Au₃B₂ (space group Imma) by PBEsol => energy of formation 0.61 eV/atom
SnCd₃Se₄ (space group I4/mmm) by PET-OMat-S (machine-learned potential) => elastic constant C44 23.10 GPa, Poisson's ratio (Hill average) 0.291, longitudinal speed of sound in a polycrystal 3.738 km/s, transverse speed of sound in a polycrystal 2.030 km/s, elastic Debye temperature 231.7 K
In2GaYN4 (space group Amm2) by r2SCAN => mean electron mass 0.11 m_e
Cd₂Mg₄Se₃Te₃ (space group P3m1) by PET-OMat-S (machine-learned potential) => lowest optical phonon at the zone centre (negative if imaginary) 20.83 cm⁻¹
Si4CN3 (space group Cmmm) by MS0 => density of states within about 0.2 eV of the Fermi level 0.234 states/eV per atom
Y2ScZn6Al6 (space group Fmmm), -1.2% uniaxial strain along [001] by PET-OMat-S (machine-learned potential) => volume 18.1 Å³/atom
ordered Cs₀.₂₅Rb₀.₂₅K₀.₅SrBi (space group I4mm), +0.8% (001) biaxial strain by HSE06 => mean electron mass 0.17 m_e
Hf3Ta2CrN6 (space group P3m1) by sX-LDA => computed band gap 0.00 eV
RhSi₂ (space group Fm3̄m), with the lattice vectors of RhGe₂ by r2SCAN => density of states within about 0.2 eV of the Fermi level 0.349 states/eV per atom, mean Fermi velocity 8.004 10⁵ m/s, shear modulus (Hill average) 20.71 GPa, Young's modulus (Hill average) 57.70 GPa, elastic constant C11 106.2 GPa, elastic constant C12 81.70 GPa
Ti2Nb2MoNi (space group P4mm), +1.5% biaxial strain in the (110) plane by EV93 => computed band gap 0.00 eV
SrHfGe2O6 (space group F-43m) by TASK (remark: doubtful) => hole mass (harmonic mean over directions) 1.310 m_e
Na3NbO8 (space group I-42m) by MACE-MPA-0 (machine-learned potential) => volume 13.5 Å³/atom
RuAgCo (space group Pmm2) by PBEsol => net moment 0.60 μB/atom
ZnInGeAs₃ (space group Cm), +3% (001) biaxial strain by PBEsol => density of states within about 0.2 eV of the Fermi level 0.063 states/eV per atom, energy relative to the unstrained cell 13.62 meV/atom, mean in-plane stress, positive in tension 2.901 GPa
Ca₂PdAu₃Cd₂ (space group P3m1) by r2SCAN => density 9.618 g/cm³, mean distance to the nearest neighbour 2.870 Å, lattice constant a 4.695 Å, lattice constant c 9.065 Å, mean distance from the Cd site to its 6 nearest neighbours 2.832 Å
Pu₄LuCo₃ (space group I4/mcm) by AM05 (remark: doubtful) => density of states within about 0.4 eV of the Fermi level 2.762 states/eV per atom, spin polarisation near the Fermi level 69.33 %, largest spin moment on one atom 4.983 μB
Hf7Ru (space group I4/mmm) by MACE-MPA-0 (machine-learned potential) (remark: doubtful: it relaxed to a cell whose proportions differ from the given one's by over 8%) => energy of formation -0.06 eV/atom
MnAl₃ (space group P4₂/mnm), +1.6% (001) biaxial strain, out-of-plane dimension fixed by PBEsol => net moment 0.25 μB/atom
Fr₃RbCu₄ (space group Pmmm) by PET-MAD-S 1.6 (machine-learned potential) (remark: without LO-TO splitting) => top optical phonon 74 cm-1
Ti₂Mn₄Al₃ (space group P3̄m1) by SCAN => net moment 0.33 μB/atom
Cs2InF5 (space group P4/mmm) by SevenNet-0 (machine-learned potential) => shear modulus (Hill average) 8.81 GPa, Young's modulus (Hill average) 22.47 GPa, elastic constant C11 26.97 GPa, elastic constant C12 3.49 GPa, elastic constant C13 8.48 GPa, elastic constant C33 74.17 GPa
Cu₂SiSe₃ (space group P2₁/c) by HSE06 => mean distance from the Cu site to its 6 nearest neighbours 2.596 Å
Ti₄GaC₂S (space group P6̄m2) by HSEsol => density of states within about 0.2 eV of the Fermi level 0.195 states/eV per atom
SrPdSn₃ (space group I4mm) by HSE12 => computed band gap 0.00 eV
Ti₂FeCu₉ (space group P4/mmm) by HSE06 (remark: doubtful: it relaxed to a cell whose proportions differ from the given one's by over 8%) => computed band gap 0.00 eV
ordered HgSe₀.₁₂₅Te₀.₈₇₅ (space group Pmm2) by SCAN+rVV10 => computed band gap 0.00 eV
Np₃Te₄ (space group I4̄3d) by PBEsol => volume 27.2 Å³/atom; vs experiment: volume = 29.71 Å³/atom (diffraction)
Pb₂Cd₂SnSe₅ (space group R3m) by PBEsol => computed band gap 0.26 eV
Ba₅Mg (space group P4/mmm) by PBEsol => bulk modulus 10 GPa
Ni₂B₃ (space group P6₃/mmc) by PBEsol => bulk modulus 250 GPa
SrCu₃InS₄ (space group Ama2) by PBEsol => computed band gap 0.67 eV
BaFeTeO₆ (space group P312) by r2SCAN => hole mass (harmonic mean over directions) 3.947 m_e, shear modulus (Hill average) 45.83 GPa, Young's modulus (Hill average) 120.0 GPa, elastic constant C11 221.6 GPa, elastic constant C12 99.91 GPa, elastic constant C13 56.70 GPa